DFT results

Fe2(SeO3)3 [P63/m]
functional: B3LYP
unit cell dimension a: 8.174 angstrom
lattice constant c: 7.465 angstrom
experiment: a = 7.872, c = 7.326 Å (single crystal, single-crystal X-ray diffraction)

fluorite ceric oxide
functional: PET-OMATPES (a learned potential that was trained on r²SCAN), at its own relaxed structure and not DFT's
volume: 13.4 Å³ per atom
experiment: volume = 13.18 Å³/atom (298 K, diffraction)

barium nickel tetrafluoride [Cmc21]
functional: PBEsol
unit cell dimension a: 4.126 angstrom
b-axis length: 14.399 angstrom
lattice constant c: 5.746 angstrom
experiment: a = 4.159, b = 14.492, c = 5.808 Å (296 K, diffraction, on the paper's own axes)

Eu3Sb4S9 [Pnma]
functional: HSE06+D3
calculated E_gap: 0.71 eV

Cd4P2I3 [Pbca]
functional: revPBE
unit cell dimension a: 12.946 angstrom
b-axis length: 13.438 angstrom
lattice constant c: 13.088 angstrom
experiment: a = 12.654, b = 12.89, c = 12.725 Å (diffraction, on the paper's own axes)

cubic Laves phase LuAl2 [Fd-3m]
functional: rVV10
formation enthalpy: -0.48 eV per atom

YCd4O(BO3)3 [Cm]
functional: LDA
volume: 11.4 Å³ per atom
experiment: volume = 11.94 Å³/atom (293 K, diffraction)

tetraboron carbide [Cm], at the r2SCAN geometry
functional: HSE06 with spin-orbit coupling
calculated E_gap: 3.80 eV
experiment: B4C (rhombohedral, R-3m): band gap = 2.1 eV (298 K, listed as direct)

potassium indium selenide KInSe2 [C2/c], r2SCAN+rVV10 optimized structure
functional: HSE06 with spin-orbit coupling
calculated E_gap: 2.41 eV
experiment: KInSe2 (C2/c): band gap = 2.71 eV (film, UV/visible spectroscopy)

RbSc(SeO3)2 [P63mc], at the r2SCAN geometry
functional: G0W0 and the Bethe-Salpeter equation, for the lowest exciton, which may be dark or indirect
calculated optical band gap: 6.16 eV
experiment: optical gap = 4.9 eV (298 K, UV-vis diffuse reflectance)

tantalum nickel sulfide [Cmcm]
functional: PBE+U
unit cell dimension a: 3.444 angstrom
b-axis length: 13.947 angstrom
lattice constant c: 15.257 angstrom
experiment: a = 3.415, b = 12.146, c = 15.097 Å (orthorhombic, earlier experimental structure determination, on the paper's own axes)

thallium copper tin sulfide Tl2Cu2SnS4 [Ibam]
functional: HSEsol
formation enthalpy: -0.40 eV per atom